Relaxed structures from a DFT study of Ce on Nb's site in Nb2O5 (C2/c)

They can include metastable forms and reference structures, such as a clean host or a free molecule. Learned potentials proposed many of the starting structures, and made any amorphous part.

A periodic cell (CeNb19O50, charge -1), relaxed in r2SCAN with forces of up to 0.31 eV/Å left:
70
Lattice="6.3972 -7.3394 0.0298 -7.8231 -2.4465 5.3619 -4.9713 -7.3394 -5.4214" pbc="T T T"
Nb -3.541 -11.043 -4.07
O -5.562 -7.099 -4.074
Ce -3.633 -6.183 -4.08
Nb -0.762 -13.5 -4.047
O -1.798 -15.037 -3.371
O -1.716 -10.162 -3.418
O 2.012 -11.811 -2.875
O -4.233 -9.469 -2.922
O -7.091 -10.035 -2.553
O -0.694 -12.513 -2.493
O -0.741 -7.604 -2.528
O -3.218 -11.842 -2.033
O 3.176 -9.4 -1.987
O -3.248 -6.974 -1.907
Nb -4.302 -13.444 -1.401
O -6.053 -12.617 -1.429
Nb -1.439 -10.994 -1.365
Nb -7.827 -8.502 -1.377
Nb 2.142 -6.072 -1.369
Nb 2.118 -10.914 -1.313
O 0.335 -10.195 -1.314
Nb -4.259 -8.543 -1.344
O -6.034 -7.794 -1.334
Nb -1.43 -6.057 -1.327
O 0.362 -5.349 -1.325
O -8.811 -11.919 -0.781
O -2.431 -14.298 -0.699
O -2.441 -9.423 -0.694
O 3.923 -6.974 -0.696
O -2.458 -4.522 -0.695
O -5.004 -14.941 -0.466
O -4.959 -10.084 -0.208
O 1.431 -7.65 -0.227
O -4.969 -5.164 -0.213
O 1.425 -2.759 -0.206
O -7.795 -9.507 0.143
O -7.765 -14.434 0.167
O -1.407 -11.934 0.193
O -1.4 -7.061 0.202
O -1.435 -2.191 0.163
O -10.243 -10.291 0.541
O -3.947 -12.604 0.672
O -3.944 -7.715 0.696
O 2.421 -5.257 0.673
O -3.945 -2.796 0.705
O -6.738 -11.793 1.282
Nb -8.54 -11.052 1.309
Nb -4.97 -11.074 1.334
Nb -2.134 -8.623 1.332
Nb 1.418 -8.568 1.349
O -6.749 -6.881 1.325
Nb -4.966 -6.156 1.317
Nb -8.533 -6.142 1.322
O -0.358 -4.416 1.345
O -0.352 -9.345 1.386
Nb -2.152 -3.713 1.36
O -3.16 -10.146 2.003
O -9.496 -7.653 2.028
O -3.152 -5.267 1.985
O 0.713 -6.982 2.408
O -5.706 -9.511 2.46
O -5.663 -4.64 2.48
O -8.508 -5.116 2.838
O -2.126 -7.623 2.861
O -4.642 -6.992 3.363
O -4.654 -2.084 3.362
Nb -2.818 -6.103 4.042
Nb -5.654 -3.629 4.021
Nb -2.833 -10.948 4.059
O -1.039 -10.225 4.103

A periodic cell (CeNb19O50, charge +1), relaxed in r2SCAN with forces of up to 0.67 eV/Å left:
70
Lattice="6.3972 -7.3394 0.0298 -7.8231 -2.4465 5.3619 -4.9713 -7.3394 -5.4214" pbc="T T T"
Ce -3.813 -6.405 -4.185
Nb -0.87 -13.479 -4.062
Nb -3.533 -10.992 -4.075
O -5.725 -7.212 -4.148
O -1.695 -10.156 -3.415
O -1.847 -15.041 -3.338
O 2.89 -11.787 -2.926
O -4.218 -9.436 -2.936
O -0.792 -7.506 -2.623
O -0.633 -12.556 -2.499
O -7.1 -10.02 -2.54
O -3.148 -11.859 -2.027
O 3.169 -9.352 -1.949
O -3.27 -6.994 -1.9
O 0.461 -10.367 -1.513
O -6.08 -12.623 -1.417
Nb -1.438 -10.969 -1.436
Nb -7.828 -8.477 -1.382
Nb 2.081 -6.059 -1.386
O 0.287 -5.362 -1.389
Nb -4.328 -13.411 -1.34
Nb -4.276 -8.562 -1.313
O -6.031 -7.788 -1.335
Nb -1.481 -6.132 -1.264
Nb 2.241 -10.847 -1.124
O -8.823 -11.941 -0.777
O -2.384 -9.429 -0.711
O 3.871 -6.973 -0.716
O -2.437 -14.301 -0.639
O -2.431 -4.564 -0.581
O -4.974 -14.9 -0.394
O -4.945 -5.23 -0.284
O -4.938 -10.094 -0.197
O 1.392 -7.644 -0.218
O 1.411 -2.776 -0.236
O -7.774 -9.529 0.12
O -7.736 -14.463 0.193
O -1.345 -11.865 0.207
O -1.459 -2.235 0.175
O -1.367 -7.094 0.255
O -10.226 -10.31 0.506
O -3.912 -12.535 0.626
O -3.931 -7.739 0.704
O 2.388 -5.251 0.656
O -3.963 -2.808 0.661
O -6.723 -11.836 1.296
Nb -8.5 -11.037 1.259
O -6.799 -6.886 1.321
Nb -4.975 -6.175 1.286
Nb -8.48 -5.95 1.255
Nb -4.986 -11.051 1.375
O -0.355 -9.389 1.389
Nb -2.144 -8.662 1.368
Nb 1.351 -8.488 1.399
O -0.32 -4.436 1.419
Nb -2.098 -3.756 1.415
O -3.162 -10.155 2.043
O -3.176 -5.282 1.993
O -9.943 -7.371 2.189
O -5.745 -9.497 2.436
O 0.669 -6.975 2.444
O -5.678 -4.646 2.415
O -8.507 -5.065 2.848
O -2.119 -7.649 2.888
O -4.666 -7.001 3.361
O -4.661 -2.097 3.352
Nb -2.839 -6.146 4.048
Nb -5.631 -3.661 3.966
Nb -2.821 -10.914 4.127
O -1.005 -10.21 4.182

A periodic cell (CeNb19O50, charge +3), relaxed in r2SCAN with forces of up to 0.49 eV/Å left:
70
Lattice="6.3972 -7.3394 0.0298 -7.8231 -2.4465 5.3619 -4.9713 -7.3394 -5.4214" pbc="T T T"
Nb -0.718 -13.528 -4.07
Nb -3.529 -10.967 -4.106
Ce -3.575 -6.083 -4.128
O -5.473 -7.053 -3.986
O -1.714 -10.143 -3.363
O -1.899 -14.936 -3.313
O 2.017 -11.804 -2.909
O -4.249 -9.466 -2.904
O -0.667 -12.487 -2.512
O -7.132 -10.007 -2.52
O -0.722 -7.59 -2.474
O -3.22 -11.807 -2.075
O 3.198 -9.399 -1.982
O -3.252 -6.952 -1.966
O -6.026 -12.631 -1.354
Nb -1.248 -10.99 -1.422
Nb -7.882 -8.519 -1.351
Nb -4.323 -8.481 -1.369
Nb 2.232 -10.961 -1.31
O -6.1 -7.769 -1.339
Nb -1.405 -6.07 -1.3
Nb 2.136 -6.032 -1.28
O 0.38 -5.303 -1.303
Nb -4.2 -13.085 -1.227
O 0.434 -10.18 -1.205
O -8.825 -11.898 -0.695
O -2.385 -9.422 -0.715
O -2.438 -4.513 -0.655
O -2.761 -14.435 -0.585
O 3.94 -6.983 -0.62
O 1.4 -2.74 -0.257
O -4.897 -10.064 -0.179
O -4.945 -5.186 -0.221
O 1.432 -7.573 -0.131
O -1.52 -12.005 0.1
O -7.623 -14.472 0.177
O -7.803 -9.482 0.181
O -1.415 -2.197 0.2
O -1.385 -7.028 0.251
O -10.277 -10.227 0.572
O -4.075 -12.671 0.708
O -3.892 -7.706 0.698
O 2.482 -5.178 0.681
O -3.919 -2.806 0.709
Nb -2.14 -8.748 1.101
O -6.756 -11.753 1.313
Nb -8.549 -11.009 1.348
Nb 1.481 -8.646 1.346
O -6.716 -6.873 1.342
Nb -4.913 -6.137 1.324
Nb -5.034 -10.961 1.421
O -0.364 -9.319 1.402
Nb -8.473 -6.144 1.354
O -0.309 -4.43 1.41
Nb -2.086 -3.726 1.406
O -3.096 -5.286 2.033
O -3.14 -10.09 2.051
O -9.505 -7.633 2.07
O -5.721 -9.481 2.524
O -5.636 -4.643 2.483
O 0.513 -7.082 2.635
O -8.487 -5.082 2.833
O -1.771 -7.623 2.979
O -4.482 -7.053 3.372
O -4.674 -2.085 3.37
O -0.487 -7.802 3.504
Nb -5.685 -3.635 4.013
Nb -2.821 -10.961 4.091
Nb -2.874 -6.052 4.113
O -1.039 -10.195 4.167

A periodic cell (CeNb19O50, atomic moments summing to 0.8 μB), relaxed in r2SCAN with forces of up to 0.14 eV/Å left:
70
Lattice="6.3972 -7.3394 0.0298 -7.8231 -2.4465 5.3619 -4.9713 -7.3394 -5.4214" pbc="T T T"
Nb -3.536 -10.991 -4.096
Ce -3.668 -6.234 -4.054
Nb -0.799 -13.483 -4.03
O -5.58 -7.101 -4.015
O -1.803 -15.034 -3.366
O -1.702 -10.16 -3.416
O 2.027 -11.83 -2.869
O -4.223 -9.438 -2.934
O -0.715 -12.508 -2.478
O -7.107 -10.049 -2.535
O -0.731 -7.61 -2.517
O -3.202 -11.777 -2.049
O 3.184 -9.406 -1.99
O -3.249 -6.982 -1.89
Nb -4.244 -13.31 -1.51
O -6.052 -12.673 -1.416
Nb -7.819 -8.539 -1.395
Nb 2.138 -6.086 -1.369
Nb -1.388 -10.947 -1.345
Nb 2.156 -10.928 -1.305
O 0.373 -10.184 -1.295
Nb -4.268 -8.546 -1.325
O -6.054 -7.79 -1.323
Nb -1.421 -6.071 -1.325
O 0.363 -5.347 -1.327
O -8.814 -11.934 -0.772
O -2.585 -14.361 -0.699
O -2.438 -9.413 -0.694
O 3.929 -6.976 -0.687
O -2.447 -4.52 -0.68
O -4.953 -14.935 -0.545
O -4.956 -10.1 -0.223
O 1.436 -7.644 -0.229
O -4.965 -5.173 -0.216
O 1.413 -2.753 -0.244
O -7.8 -9.508 0.141
O -7.675 -14.477 0.179
O -1.435 -11.962 0.164
O -1.404 -7.053 0.212
O -1.437 -2.191 0.173
O -10.238 -10.287 0.543
O -3.961 -12.609 0.656
O -3.951 -7.722 0.701
O 2.443 -5.221 0.671
O -3.939 -2.797 0.711
O -6.733 -11.789 1.283
Nb -8.527 -11.052 1.315
Nb -4.963 -11.074 1.334
Nb -2.145 -8.617 1.342
Nb 1.414 -8.58 1.339
O -6.776 -6.872 1.297
Nb -4.986 -6.159 1.316
Nb -8.569 -6.145 1.334
O -0.357 -9.339 1.377
O -0.341 -4.401 1.381
Nb -2.15 -3.733 1.359
O -3.156 -10.15 2.004
O -9.524 -7.666 2.035
O -3.149 -5.273 1.988
O 0.724 -6.94 2.368
O -5.703 -9.505 2.453
O -5.672 -4.637 2.463
O -8.51 -5.122 2.843
O -2.114 -7.636 2.883
O -4.636 -6.995 3.368
O -4.669 -2.082 3.35
Nb -5.652 -3.629 4
Nb -2.835 -10.948 4.068
O -1.034 -10.219 4.141
Nb -2.842 -6.134 4.055

A periodic cell (CeNb19O50, charge +2, atomic moments summing to 0.9 μB), relaxed in r2SCAN with forces of up to 0.48 eV/Å left:
70
Lattice="6.3972 -7.3394 0.0298 -7.8231 -2.4465 5.3619 -4.9713 -7.3394 -5.4214" pbc="T T T"
Ce -3.594 -6.106 -4.21
Nb -3.536 -10.966 -4.093
Nb -0.755 -13.493 -4.01
O -5.486 -7.016 -4
O -1.71 -10.152 -3.378
O -1.883 -14.972 -3.321
O 2.033 -11.84 -2.938
O -4.249 -9.465 -2.934
O -7.098 -10.014 -2.55
O -0.714 -12.471 -2.484
O -0.717 -7.608 -2.518
O -3.224 -11.784 -2.07
O 3.19 -9.403 -1.97
O -3.256 -6.962 -2.01
O -4.939 -15.016 -1.58
O -6.022 -12.651 -1.363
Nb 2.225 -10.977 -1.354
Nb -1.313 -10.9 -1.351
Nb -7.85 -8.506 -1.361
Nb -4.26 -8.507 -1.365
O -6.063 -7.805 -1.328
Nb -1.427 -6.096 -1.349
Nb 2.123 -6.006 -1.258
O 0.35 -5.318 -1.311
O 0.431 -10.19 -1.221
Nb -4.188 -13.021 -1.102
O -8.828 -11.936 -0.74
O -2.424 -9.401 -0.717
O -2.439 -4.529 -0.69
O -2.638 -14.368 -0.596
O 3.925 -6.978 -0.642
O -4.958 -5.198 -0.257
O 1.4 -2.757 -0.26
O -4.909 -10.123 -0.21
O 1.408 -7.563 -0.088
O -1.529 -11.968 0.14
O -7.625 -14.497 0.161
O -7.798 -9.506 0.154
O -1.411 -7.052 0.202
O -1.42 -2.19 0.192
O -10.275 -10.24 0.558
O -3.946 -7.721 0.665
O 2.466 -5.196 0.693
O -3.916 -2.843 0.67
O -4.064 -12.658 0.769
O -6.741 -11.767 1.332
Nb -8.526 -11.046 1.308
Nb 1.482 -8.712 1.33
Nb -2.144 -8.62 1.313
O -6.712 -6.888 1.345
Nb -4.913 -6.132 1.296
Nb -5.031 -10.896 1.447
O -0.352 -9.312 1.413
Nb -8.448 -6.146 1.379
O -0.306 -4.457 1.393
Nb -2.078 -3.729 1.379
O -3.157 -10.146 2.021
O -9.509 -7.642 2.024
O -3.141 -5.256 1.999
O -5.682 -4.618 2.429
O -5.745 -9.454 2.519
O 0.604 -7.123 2.74
O -2.171 -7.598 2.841
O -8.481 -5.096 2.871
O -4.643 -6.971 3.407
O -4.629 -2.128 3.353
Nb -5.663 -3.669 3.99
Nb -2.818 -10.93 4.088
Nb -2.848 -6.127 4.064
O -1.018 -10.188 4.168

A periodic cell (CeNb19O50, charge -2, atomic moments summing to 1 μB), relaxed in r2SCAN with forces of up to 0.20 eV/Å left:
70
Lattice="6.3972 -7.3394 0.0298 -7.8231 -2.4465 5.3619 -4.9713 -7.3394 -5.4214" pbc="T T T"
Nb -0.764 -13.501 -4.053
Nb -3.548 -11.048 -4.067
O -5.601 -7.124 -4.069
Ce -3.647 -6.166 -4.104
O -1.794 -15.039 -3.37
O -1.705 -10.164 -3.426
O 2.005 -11.78 -2.852
O -4.229 -9.469 -2.928
O -7.085 -10.03 -2.555
O -0.685 -12.516 -2.493
O -0.732 -7.601 -2.528
O -3.209 -11.824 -2.056
O 3.177 -9.389 -1.988
O -3.237 -6.984 -1.886
Nb -4.32 -13.453 -1.405
O -6.055 -12.589 -1.449
Nb -1.455 -11.004 -1.38
Nb -7.827 -8.5 -1.382
Nb 2.144 -6.074 -1.37
Nb 2.101 -10.888 -1.3
O 0.32 -10.186 -1.315
Nb -4.258 -8.535 -1.345
O -6.037 -7.788 -1.334
Nb -1.436 -6.047 -1.332
O 0.366 -5.354 -1.324
O -8.8 -11.925 -0.792
O -2.435 -14.297 -0.697
O -2.443 -9.423 -0.698
O 3.932 -6.966 -0.702
O -2.464 -4.517 -0.695
O -5.031 -14.945 -0.585
O -4.956 -10.084 -0.213
O 1.445 -7.653 -0.235
O -4.972 -5.155 -0.21
O 1.43 -2.76 -0.213
O -7.784 -9.508 0.137
O -7.748 -14.43 0.166
O -1.418 -11.929 0.192
O -1.4 -7.059 0.199
O -1.435 -2.19 0.152
O -10.216 -10.309 0.527
O -3.962 -12.619 0.655
O -3.943 -7.718 0.688
O 2.429 -5.251 0.659
O -3.947 -2.789 0.711
O -6.733 -11.787 1.28
Nb -8.538 -11.052 1.309
Nb -4.964 -11.077 1.328
Nb -2.132 -8.619 1.314
O -6.744 -6.879 1.328
Nb -8.52 -6.146 1.313
Nb -4.951 -6.149 1.319
O -0.36 -4.414 1.325
Nb -2.156 -3.697 1.35
O -0.352 -9.345 1.373
Nb 1.411 -8.552 1.36
O -3.164 -10.146 1.995
O -9.473 -7.645 2.042
O -3.149 -5.262 1.976
O 0.731 -6.947 2.365
O -5.7 -9.507 2.454
O -5.664 -4.638 2.474
O -2.124 -7.62 2.848
O -8.507 -5.114 2.834
O -4.63 -6.989 3.357
O -4.654 -2.077 3.353
Nb -2.829 -10.945 4.044
Nb -2.807 -6.11 4.034
Nb -5.646 -3.642 4.026
O -1.033 -10.232 4.094

A periodic cell (CeNb19O50, charge +1), relaxed in r2SCAN with forces of up to 0.58 eV/Å left:
70
Lattice="6.3972 -7.3394 0.0298 -7.8231 -2.4465 5.3619 -4.9713 -7.3394 -5.4214" pbc="T T T"
Nb -3.538 -10.986 -4.101
Nb -0.727 -13.5 -4.018
O -5.464 -7.018 -4.027
O -1.718 -10.146 -3.391
O -1.863 -14.95 -3.3
O 2.031 -11.84 -2.921
O -4.248 -9.496 -2.929
O -7.078 -10.001 -2.568
O -0.671 -12.463 -2.496
O -0.711 -7.609 -2.522
O -3.197 -11.84 -2.109
O 3.183 -9.405 -1.976
O -3.25 -6.959 -2.038
O -6.052 -12.574 -1.408
Nb -1.329 -10.912 -1.378
Nb -4.238 -8.489 -1.393
Nb -1.445 -6.079 -1.375
Nb 2.196 -10.957 -1.347
O 0.405 -10.174 -1.252
Nb -7.836 -8.475 -1.345
O -6.038 -7.801 -1.34
Nb 2.124 -6.024 -1.264
O 0.347 -5.335 -1.321
O -4.978 -15.043 -1.151
Nb -4.246 -13.063 -1.165
O -8.83 -11.944 -0.75
O -2.43 -9.406 -0.731
O -2.46 -4.523 -0.695
O -2.495 -14.305 -0.611
O 3.926 -6.985 -0.648
O 1.402 -2.76 -0.263
O -4.912 -10.119 -0.213
O -4.974 -5.177 -0.24
O 1.399 -7.529 -0.019
O -1.522 -11.935 0.148
O -7.651 -14.467 0.161
O -7.788 -9.502 0.16
O -1.427 -7.062 0.166
O -1.418 -2.198 0.174
O -10.277 -10.237 0.56
O -3.953 -7.719 0.646
O -4.079 -12.702 0.744
O 2.489 -5.194 0.685
O -3.938 -2.792 0.691
Ce -11.409 -8.488 1.059
O -6.745 -11.776 1.309
Nb -8.536 -11.035 1.3
Nb -2.131 -8.625 1.302
O -6.704 -6.887 1.35
Nb -8.441 -6.144 1.344
Nb -4.905 -6.138 1.297
Nb -5.022 -10.934 1.417
O -0.352 -9.332 1.413
Nb 1.465 -8.669 1.414
O -0.315 -4.463 1.377
Nb -2.087 -3.709 1.373
O -3.158 -10.145 2.01
O -9.497 -7.649 1.997
O -3.15 -5.244 1.987
O -5.68 -4.617 2.437
O -5.735 -9.493 2.535
O -2.182 -7.59 2.812
O -8.503 -5.098 2.844
O 0.521 -7.255 2.958
O -4.648 -6.983 3.402
O -4.588 -2.142 3.373
Nb -2.832 -6.13 4.047
Nb -5.649 -3.673 3.997
Nb -2.816 -10.937 4.069
O -1.025 -10.219 4.136

A periodic cell (CeNb19O50, charge +2, atomic moments summing to 0.9 μB), relaxed in r2SCAN with forces of up to 0.54 eV/Å left:
70
Lattice="6.3972 -7.3394 0.0298 -7.8231 -2.4465 5.3619 -4.9713 -7.3394 -5.4214" pbc="T T T"
Ce -3.608 -6.111 -4.214
Nb -3.533 -10.958 -4.099
Nb -0.757 -13.493 -4.013
O -5.497 -7.032 -3.996
O -1.709 -10.146 -3.381
O -1.9 -14.958 -3.315
O 2.024 -11.84 -2.941
O -4.248 -9.469 -2.932
O -7.094 -10.006 -2.562
O -0.701 -12.465 -2.489
O -0.714 -7.606 -2.522
O -3.208 -11.786 -2.084
O 3.184 -9.402 -1.972
O -3.257 -6.966 -2.012
O -4.918 -15.022 -1.459
O -6.024 -12.645 -1.387
Nb 2.223 -10.976 -1.356
Nb -1.308 -10.899 -1.354
Nb -7.849 -8.495 -1.362
Nb -4.257 -8.509 -1.365
Nb -1.431 -6.097 -1.356
O -6.059 -7.808 -1.325
Nb 2.118 -6.008 -1.252
O 0.348 -5.319 -1.316
O 0.433 -10.183 -1.227
Nb -4.197 -12.988 -1.098
O -8.829 -11.938 -0.742
O -2.423 -9.402 -0.721
O -2.444 -4.531 -0.692
O -2.611 -14.341 -0.606
O 3.922 -6.984 -0.64
O -4.964 -5.194 -0.256
O 1.398 -2.757 -0.27
O -4.904 -10.138 -0.216
O 1.402 -7.544 -0.066
O -1.529 -11.963 0.14
O -7.798 -9.503 0.148
O -7.615 -14.498 0.158
O -1.416 -7.056 0.193
O -1.417 -2.2 0.185
O -10.275 -10.235 0.551
O -3.948 -7.725 0.663
O 2.481 -5.183 0.686
O -3.916 -2.835 0.665
O -4.067 -12.658 0.776
O -6.742 -11.766 1.323
Nb -8.528 -11.041 1.303
Nb 1.482 -8.717 1.339
Nb -2.142 -8.624 1.313
O -6.708 -6.886 1.346
Nb -4.909 -6.131 1.293
O -0.351 -9.317 1.408
Nb -8.445 -6.152 1.372
O -0.298 -4.46 1.395
Nb -2.07 -3.73 1.377
Nb -5.036 -10.893 1.452
O -3.16 -10.144 2.025
O -9.513 -7.647 2.015
O -3.142 -5.253 1.994
O -5.683 -4.617 2.426
O -5.746 -9.454 2.522
O -2.163 -7.6 2.838
O 0.566 -7.171 2.817
O -8.487 -5.097 2.862
O -4.62 -2.135 3.342
O -4.638 -6.976 3.408
Nb -5.663 -3.67 3.986
Nb -2.818 -10.935 4.084
Nb -2.853 -6.135 4.06
O -1.022 -10.195 4.16

A periodic cell (CeNb19O50, charge +1), relaxed in r2SCAN with forces of up to 0.17 eV/Å left:
70
Lattice="6.3972 -7.3394 0.0298 -7.8231 -2.4465 5.3619 -4.9713 -7.3394 -5.4214" pbc="T T T"
Nb -3.53 -11.022 -4.106
O -5.493 -7.062 -4.064
Nb -0.767 -13.594 -4.036
Ce -3.54 -6.198 -4.027
O -1.743 -10.155 -3.387
O -1.794 -14.998 -3.29
O -4.24 -9.485 -2.938
O 2.054 -11.82 -2.849
O -0.663 -12.443 -2.593
O -7.111 -10.024 -2.533
O -0.745 -7.599 -2.512
O -3.251 -11.91 -2.076
O 3.193 -9.39 -1.965
O -3.248 -6.99 -1.883
O -6.057 -12.531 -1.538
Nb -4.296 -13.332 -1.382
Nb -1.371 -10.967 -1.4
Nb -4.28 -8.562 -1.351
Nb 2.16 -10.922 -1.292
O 0.359 -10.183 -1.272
Nb -7.848 -8.541 -1.326
O -6.075 -7.803 -1.336
Nb 2.166 -6.055 -1.348
Nb -1.399 -6.05 -1.29
O 0.391 -5.338 -1.292
O -8.83 -11.994 -0.734
O -2.459 -9.462 -0.726
O 3.993 -6.915 -0.675
O -2.445 -4.51 -0.668
O -2.74 -14.499 -0.579
O -5.772 -14.747 -0.314
O -4.968 -10.097 -0.198
O -4.976 -5.168 -0.225
O 1.381 -2.749 -0.238
O 1.485 -7.56 -0.107
O -7.136 -14.381 -0.025
O -1.466 -12.037 0.088
O -7.763 -9.558 0.17
O -1.379 -7.086 0.209
O -1.414 -2.143 0.166
O -10.223 -10.297 0.513
O 2.61 -5.134 0.622
O -4.004 -12.651 0.68
O -3.954 -7.732 0.672
O -3.931 -2.773 0.722
O -6.745 -11.812 1.326
Nb -8.528 -11.062 1.341
O -0.363 -9.397 1.332
Nb -2.152 -8.644 1.297
O -6.789 -6.911 1.26
Nb -5.015 -6.194 1.275
Nb -8.559 -6.128 1.331
O -0.333 -4.423 1.317
Nb -2.097 -3.634 1.328
Nb -4.992 -11.065 1.357
Nb 1.37 -8.61 1.391
O -3.114 -5.253 1.931
O -3.17 -10.171 2.005
O -9.478 -7.651 2.1
O -5.705 -9.523 2.501
O -5.643 -4.67 2.457
O 0.653 -7.114 2.589
O -2.132 -7.642 2.807
O -8.485 -5.106 2.837
O -4.622 -6.988 3.323
O -4.647 -2.128 3.36
Nb -2.826 -5.977 3.803
Nb -2.819 -10.916 4.024
Nb -5.674 -3.667 4
O -1.024 -10.204 4.063

A periodic cell (CeNb47O120, charge -1), relaxed in r2SCAN with forces of up to 0.15 eV/Å left:
168
Lattice="-12.7944 0 -0.0595 -3.5454 7.3394 -10.813 -3.5454 -7.3394 -10.813" pbc="T T T"
O -7.714 0.255 -20.271
O -10.343 -0.358 -19.596
O -12.836 0.264 -19.135
O -15.674 -0.274 -18.783
O -11.763 -2.098 -18.256
O -18.177 0.36 -18.166
Nb -9.956 -1.181 -17.592
Nb -16.352 1.278 -17.588
Nb -12.782 1.256 -17.606
O -14.561 1.988 -17.568
Nb -6.386 -1.211 -17.545
O -8.168 -0.47 -17.544
O -17.368 -2.096 -16.947
O -10.973 0.362 -16.938
O -17.374 2.823 -16.945
O -7.102 -2.748 -16.407
O -13.488 -0.286 -16.434
O -7.093 2.177 -16.4
O -9.953 -2.177 -16.06
O -16.336 0.276 -16.057
O -9.945 2.726 -16.044
O -12.466 -2.822 -15.57
O -12.459 2.073 -15.559
O -6.071 -0.376 -15.499
O -8.874 -4.446 -14.883
Nb -10.662 -3.714 -14.892
Nb -7.09 -3.723 -14.861
O -15.271 -1.998 -14.916
Nb -17.056 -1.27 -14.905
Nb -13.483 -1.281 -14.9
O -8.866 0.45 -14.888
Nb -10.656 1.171 -14.899
Nb -7.085 1.182 -14.873
O -15.277 2.899 -14.906
Nb -17.054 3.638 -14.896
Nb -13.485 3.619 -14.917
O -11.678 -0.364 -14.255
O -11.669 4.508 -14.253
O -5.293 -2.812 -14.199
O -5.28 2.09 -14.197
O -14.171 -4.544 -13.861
O -14.185 5.146 -13.761
O -7.814 -2.171 -13.716
O -14.21 0.275 -13.747
O -7.801 2.723 -13.712
O -17.056 -5.161 -13.387
O -10.644 -2.729 -13.361
O -17.051 -0.28 -13.374
O -10.637 2.146 -13.358
O -17.042 4.64 -13.371
O -13.155 -2.064 -12.877
O -13.165 2.789 -12.871
O -6.784 -4.53 -12.824
O -6.779 0.361 -12.826
O -6.775 5.266 -12.822
Nb -14.25 -3.654 -12.259
O -16.015 -2.841 -12.261
Nb -11.392 -6.069 -12.192
Nb -7.831 -6.066 -12.189
O -9.607 -5.335 -12.204
Nb -11.396 -1.188 -12.201
Nb -7.817 -1.176 -12.186
O -9.594 -0.454 -12.205
Nb -14.196 1.264 -12.217
Nb -4.973 1.261 -12.158
O -15.985 1.989 -12.213
Nb -11.352 3.682 -12.199
Nb -7.789 3.718 -12.181
O -9.573 4.432 -12.192
Nb -14.175 6.144 -12.22
Nb -4.973 -3.626 -12.148
Nb -4.969 6.182 -12.14
O -12.39 -4.52 -11.551
O -12.36 5.216 -11.591
O -6.011 -2.097 -11.504
O -12.4 0.365 -11.54
O -5.998 2.803 -11.509
O -14.945 -5.147 -11.32
O -14.92 4.562 -11.087
O -8.54 -2.71 -11.019
O -14.918 -0.278 -11.046
O -8.52 2.163 -11.025
O -8.541 7.062 -11.029
O -11.349 -7.062 -10.665
O -11.363 -2.147 -10.656
O -11.358 2.709 -10.653
O -4.938 -4.638 -10.617
O -4.974 0.278 -10.623
O -4.983 5.147 -10.643
O -13.8 6.819 -10.275
O -7.551 -5.242 -10.166
O -13.91 -2.815 -10.177
O -13.889 2.079 -10.164
O -7.495 -0.363 -10.14
O -7.496 4.528 -10.137
Ce -15.013 -6.18 -9.549
Nb -5.771 -6.152 -9.463
O -10.315 -4.425 -9.489
Nb -12.102 -3.693 -9.498
Nb -8.541 -3.693 -9.482
O -3.911 -1.981 -9.467
Nb -14.912 -1.269 -9.517
Nb -5.699 -1.269 -9.465
O -10.301 0.446 -9.489
Nb -12.086 1.177 -9.495
Nb -8.52 1.18 -9.491
Nb -14.907 3.629 -9.527
Nb -5.692 3.622 -9.465
O -10.305 5.319 -9.508
Nb -12.095 6.069 -9.499
Nb -8.539 6.068 -9.496
O -3.904 2.906 -9.448
O -13.048 -5.21 -8.778
O -6.72 -2.809 -8.816
O -13.116 -0.359 -8.846
O -6.713 2.08 -8.817
O -13.101 4.506 -8.845
O -2.968 -4.465 -8.29
O -9.246 -2.152 -8.323
O -2.843 0.281 -8.294
O -9.237 2.724 -8.339
O -2.81 5.199 -8.31
O -12.078 -2.69 -7.969
O -12.081 2.157 -7.955
O -5.699 -5.166 -7.909
O -5.686 -0.281 -7.932
O -5.68 4.623 -7.94
O -14.602 -2.059 -7.457
O -14.608 2.808 -7.464
O -8.226 -4.533 -7.446
O -8.205 0.362 -7.444
Nb -6.403 -3.636 -6.771
Nb -12.795 -1.176 -6.791
Nb -9.227 -1.176 -6.781
O -11.012 -0.442 -6.781
Nb -6.404 1.261 -6.769
Nb -2.832 1.265 -6.761
O -4.619 1.99 -6.764
Nb -12.802 3.707 -6.801
Nb -9.234 3.705 -6.799
O -11.019 4.436 -6.799
Nb -2.847 -3.582 -6.722
O -4.639 -2.861 -6.71
O -7.434 -2.087 -6.124
O -13.823 0.369 -6.143
O -7.425 2.805 -6.129
O -9.942 2.138 -5.67
O -9.952 -2.732 -5.637
O -3.544 -0.277 -5.593
O -12.792 -2.161 -5.256
O -12.791 2.719 -5.267
O -6.394 0.272 -5.24
O -2.517 -2.791 -4.672
O -8.917 -0.365 -4.746
O -2.523 2.081 -4.708
O -5.328 -1.989 -4.056
Nb -7.122 -1.274 -4.073
O -11.728 0.454 -4.087
Nb -13.513 1.182 -4.101
Nb -9.944 1.193 -4.11
Nb -3.552 -1.25 -4.048
O -1.738 -0.352 -3.374
O -8.131 2.076 -3.442
O -4.281 0.291 -2.916
O -7.114 -0.282 -2.547
O -9.634 0.363 -2.073
O -12.415 -0.451 -1.348
O -2.493 0.363 -0.714
